Simulation summary

DFT-PBEsol gives a (101)-oriented film of Ti5Sb3 (thickness ≈ 7 Å) a unit cell dimension a of 10.39 Å, a b-axis lattice constant of 11.70 Å, a ⟨dNN⟩ of 2.726 Å and an out-of-plane distance between the outermost atoms of 5.647 Å.

DFT-r2SCAN gives a Hf dopant on a Ni site (Hf_Ni) in B2 NiMn (on 1 of 16 sublattice sites) a unit cell dimension a of 2.939 Å, a doped-site bond distance d_avg, averaged over the 8 nearest neighbours of 2.610 Å and an atomic volume change ΔΩ/Ω0 of 2.002 %.

DFT-HSE06 gives a Ta dopant on a Nb site (Ta_Nb) in SnNb2O6 (C2/c) (on 1 of 8 sublattice sites) a unit cell dimension a of 17.16 Å, a b-axis lattice constant of 4.873 Å, a cell length c of 5.586 Å, a doped-site bond distance d_avg, averaged over the 6 nearest neighbours of 2.000 Å and an atomic volume change ΔΩ/Ω0 of -0.028 %.

DFT-r2SCAN predicts that Mg7Ga4 (P-6m2) has a unit cell dimension a of 8.861 Å and a cell length c of 3.240 Å.

DFT-r2SCAN predicts that MgZr3Pt2PdIn2 (Amm2) has a unit cell dimension a of 3.557 Å, a b-axis lattice constant of 13.16 Å, a cell length c of 7.405 Å, a density of 9.813 g/cc, a ⟨dNN⟩ of 2.727 Å and a minimum atomic pair distance r_min of 2.590 Å.

DFT-r2SCAN gives Ag4Al3 (Cm) a unit cell dimension a of 5.045 Å, a b-axis lattice constant of 2.929 Å, a cell length c of 15.82 Å, a density of 7.319 g/cc, a ⟨dNN⟩ of 2.776 Å and an average distance between Al and its 12 nearest neighbours of 2.846 Å.

DFT-r2SCAN gives FrAgGeF6 (P312) a unit cell dimension a of 5.912 Å and a cell length c of 6.126 Å.

DFT-r2SCAN gives a Sn dopant on a P site (Sn_P) in Ga4NP2As (P-4m2) (on 1 of 8 sublattice sites) a unit cell dimension a of 3.749 Å, a cell length c of 10.64 Å, a doped-site bond distance d_avg, averaged over the 4 nearest neighbours of 2.540 Å and an atomic volume change ΔΩ/Ω0 of 2.448 %.

DFT-r2SCAN predicts that MgCd2ZnO4 (C2/m) has a unit cell dimension a of 10.64 Å, a b-axis lattice constant of 3.148 Å, a cell length c of 5.451 Å, a density of 6.985 g/cc, a ⟨dNN⟩ of 2.193 Å and an angle between the a and c axes of the conventional cell of 99.79 deg.

DFT-r2SCAN predicts that a Ge dopant on a Si site (Ge_Si) in Zr3C2Si (P63/mmc) (on 1 of 8 sublattice sites) has a unit cell dimension a of 3.345 Å, a cell length c of 18.88 Å, a doped-site bond distance d_avg, averaged over the 6 nearest neighbours of 2.872 Å and an atomic volume change ΔΩ/Ω0 of 0.175 %.

DFT-r2SCAN gives a Ga dopant on a Hg site (Ga_Hg) (site 2 of 3) in CdHgSeTe (P1) (on 1 of 9 sublattice sites) a unit cell dimension a of 4.542 Å, a b-axis lattice constant of 8.964 Å, a cell length c of 9.990 Å, a doped-site bond distance d_avg, averaged over the 4 nearest neighbours of 2.520 Å and an atomic volume change ΔΩ/Ω0 of -0.414 %.

DFT-r2SCAN predicts that LiBiS (P21/m) has a unit cell dimension a of 4.635 Å, a b-axis lattice constant of 4.543 Å, a cell length c of 7.089 Å, a density of 5.517 g/cc, a ⟨dNN⟩ of 2.509 Å and an average distance between S and its 5 nearest neighbours of 2.513 Å.

r2SCAN+D3(BJ) gives VSn2Se6 (R-3) (remark: not the ground state; doubtful) a unit cell dimension a of 6.552 Å, a cell length c of 17.57 Å, a density of 5.814 g/cc, a ⟨dNN⟩ of 2.550 Å and a mean interlayer d-spacing of 5.856 Å.

DFT-PBEsol predicts that a Ni dopant on a Si site (Ni_Si) in ZnSiO3 (Ibam) (on 1 of 8 sublattice sites) has a unit cell dimension a of 9.378 Å, a b-axis lattice constant of 10.91 Å, a cell length c of 5.512 Å, a doped-site bond distance d_avg, averaged over the 4 nearest neighbours of 1.790 Å and an atomic volume change ΔΩ/Ω0 of 0.645 %.

HSE06+D3 predicts that In2Te5 (C2/m) has a unit cell dimension a of 13.86 Å, a b-axis lattice constant of 4.307 Å, a cell length c of 10.12 Å, a density of 5.814 g/cc, a ⟨dNN⟩ of 2.804 Å and an angle between the a and c axes of the conventional cell of 124.9 deg.

r2SCAN+D3(BJ) gives CoN2O2I (Pnma) a unit cell dimension a of 10.36 Å, a b-axis lattice constant of 3.828 Å and a cell length c of 12.48 Å. Experimentally, it has a = 10.58, b = 3.86, c = 12.66 Å (diffraction, on the paper's own axes).

DFT-PBEsol gives a (010)-oriented film of Ti5In (thickness ≈ 12 Å) a unit cell dimension a of 4.053 Å, a b-axis lattice constant of 4.090 Å, a ⟨dNN⟩ of 2.816 Å and an out-of-plane distance between the outermost atoms of 10.26 Å.

DFT-r2SCAN gives RuB2 (Pmmn) a unit cell dimension a of 2.870 Å, a b-axis lattice constant of 4.646 Å, a cell length c of 4.040 Å, a density of 7.563 g/cc, a ⟨dNN⟩ of 1.932 Å and a minimum atomic pair distance r_min of 1.820 Å. In the lab, it shows a = 4.645, b = 2.865, c = 4.046 Å (orthorhombic layered, puckered boron honeycomb, powder x-ray diffraction, on the paper's own axes) and a density of 7.567 g/cm³ (X-ray).

DFT-PBEsol gives Pd substituting for Au (site 2 of 3) in La2Au4Ga3Al (C222) (1 in 12) a unit cell dimension a of 6.214 Å, a b-axis lattice constant of 6.278 Å, a cell length c of 10.37 Å, a doped-site bond distance d_avg, averaged over the 4 nearest neighbours of 2.547 Å and an atomic volume change ΔΩ/Ω0 of -0.500 %.

DFT-PBEsol gives Ni5Al (Cmmm) a unit cell dimension a of 3.523 Å, a b-axis lattice constant of 10.46 Å and a cell length c of 3.485 Å.

DFT-PBEsol predicts that a (101)-oriented film of BaPt4Al4 (approximately 8 Å thick, indexed in the unit cell of the ordered structure) has a unit cell dimension a of 6.590 Å, a b-axis lattice constant of 6.590 Å, a ⟨dNN⟩ of 2.509 Å and an out-of-plane distance between the outermost atoms of 7.002 Å.

DFT-r2SCAN predicts that an Al dopant on a Ge site (Al_Ge) in K2Cu2GeS4 (P2/c) (on 1 of 4 sublattice sites) has a unit cell dimension a of 7.099 Å, a b-axis lattice constant of 5.332 Å, a cell length c of 11.05 Å, a doped-site bond distance d_avg, averaged over the 4 nearest neighbours of 2.265 Å and an atomic volume change ΔΩ/Ω0 of -0.261 %.

DFT-r2SCAN predicts that Ca2InBiN (P4/mmm) has a unit cell dimension a of 4.940 Å and a cell length c of 4.670 Å.

DFT-HSE06 gives Rb2Mn3O4 (P-1) (remark: not the ground state) a unit cell dimension a of 6.009 Å, a b-axis lattice constant of 6.683 Å and a cell length c of 8.533 Å.

DFT-r2SCAN predicts that a Te dopant on a S site (Te_S) in PdAsS (P213) (on 1 of 8 sublattice sites) has a unit cell dimension a of 6.047 Å, a doped-site bond distance d_avg, averaged over the 4 nearest neighbours of 2.614 Å and an atomic volume change ΔΩ/Ω0 of 2.791 %.

DFT-r2SCAN gives SrInBi2 (P4/mmm) a unit cell dimension a of 5.067 Å and a cell length c of 4.873 Å.

DFT-r2SCAN gives a Cu dopant on a Rh site (Cu_Rh) in ZrRhAs (Pnma) (12.5% Cu doping) a unit cell dimension a of 6.634 Å, a b-axis lattice constant of 3.928 Å, a cell length c of 7.586 Å, a doped-site bond distance d_avg, averaged over the 12 nearest neighbours of 2.841 Å and an atomic volume change ΔΩ/Ω0 of -0.204 %.

DFT-r2SCAN predicts that a Cd dopant on an Ag site (Cd_Ag) (16-fold site) in Au7Ag6 (R-3m) (on 1 of 24 sublattice sites) has a unit cell dimension a of 5.482 Å, a cell length c of 27.93 Å, a doped-site bond distance d_avg, averaged over the 16 nearest neighbours of 3.243 Å and an atomic volume change ΔΩ/Ω0 of 0.292 %.

DFT-PBEsol predicts that Rb4Zn2PbSn (Amm2) has a unit cell dimension a of 6.637 Å, a b-axis lattice constant of 11.30 Å, a cell length c of 8.213 Å, a density of 4.306 g/cc, a ⟨dNN⟩ of 3.195 Å and an average distance between Zn and its 2 nearest neighbours of 2.614 Å.

DFT-r2SCAN gives Zn2SbNi3O8 (R-3m) (remark: not the ground state) a unit cell dimension a of 5.897 Å and a cell length c of 14.86 Å.

DFT-r2SCAN predicts that Pd3In (Pm-3m) has a unit cell dimension a of 4.006 Å.

DFT-PBEsol gives Mn substituting for Ir in SrIrZn2 (R3m) (1 in 8) a unit cell dimension a of 4.334 Å, a cell length c of 15.95 Å, a doped-site bond distance d_avg, averaged over the 6 nearest neighbours of 2.565 Å and an atomic volume change ΔΩ/Ω0 of 0.318 %.